With GGA-PBEsol, we obtain for WMoN2 (P3m1) a near-Fermi-level density of states (DOS, window half-width ≈ 0.2 eV) of 0.640 states/eV per atom, an isotropic shear modulus μ (Hill approximation) of 77.89 GPa, an E_VRH of 215.1 GPa, a C11 of 373.7 GPa, a C12 of 207.5 GPa and a C13 of 248.6 GPa. Calculations on CeF6Tl3 (Fm-3m) (external pressure of 2 GPa) with GGA-PBEsol (remark: doubtful) yield a near-Fermi-level density of states (DOS, window half-width ≈ 0.2 eV) of 0.470 states/eV per atom and a spin polarization near the Fermi level of 61.40 %. Calculations on NbReTe4 (P3m1) with r2SCAN+rVV10 yield a near-Fermi-level density of states (DOS, window half-width ≈ 0.2 eV) of 0.608 states/eV per atom, a spin polarization near the Fermi level of 12.61 % and a highest spin moment of any atom of 1.404 μ_B. With r²SCAN, we obtain for O6PbRu2Sr (I-42m) a near-Fermi-level density of states (DOS, window half-width ≈ 0.2 eV) of 0.291 states/eV per atom, a spin polarization near the Fermi level of -73.33 % and a highest spin moment of any atom of 1.454 μ_B. Calculations on S2Se2TiW (P3m1) (external pressure of 6 GPa) with LDA (VWN) yield a near-Fermi-level density of states (DOS, window half-width ≈ 0.2 eV) of 0.322 states/eV per atom. With r²SCAN, we obtain for a nanosheet of S4WZr (uniaxial strain εyy = +1%, y in-plane and ⊥ shortest lattice vector) a near-Fermi-level density of states (DOS, window half-width ≈ 0.2 eV) of 0.512 states/eV per atom. With vdW-DF-cx, we obtain for HfPtTe4 (P2/m) a near-Fermi-level density of states (DOS, window half-width ≈ 0.2 eV) of 0.371 states/eV per atom. With RPBE, we obtain for CuO2Zn (P3m1) a near-Fermi-level density of states (DOS, window half-width ≈ 0.2 eV) of 0.763 states/eV per atom and an average vF of 1.904 10⁵ m/s. With GGA-PBEsol, we obtain for a nanosheet of AsFe2I a near-Fermi-level density of states (DOS, window half-width ≈ 0.2 eV) of 0.705 states/eV per atom, a spin polarization near the Fermi level of 19.68 % and a highest spin moment of any atom of 2.302 μ_B. Calculations on L10 CoPt (P4/mmm) with GGA-PBEsol yield a near-Fermi-level density of states (DOS, window half-width ≈ 0.2 eV) of 1.096 states/eV per atom, an average vF of 3.922 10⁵ m/s, a spin polarization near the Fermi level of -63.68 % and a highest spin moment of any atom of 1.935 μ_B. When it is measured, the ordered moment is 1.7 μB (for Co, on a powder). With GGA-PBEsol, we obtain for AlCu2Sn (P-6m2) (remark: doubtful) a near-Fermi-level density of states (DOS, window half-width ≈ 0.2 eV) of 0.302 states/eV per atom. Calculations on WMo2GeSi5 (Cm) (-3.6% uniaxial strain along [010], other dimensions held) with DFT-LDA yield a near-Fermi-level density of states (DOS, window half-width ≈ 0.2 eV) of 0.098 states/eV per atom.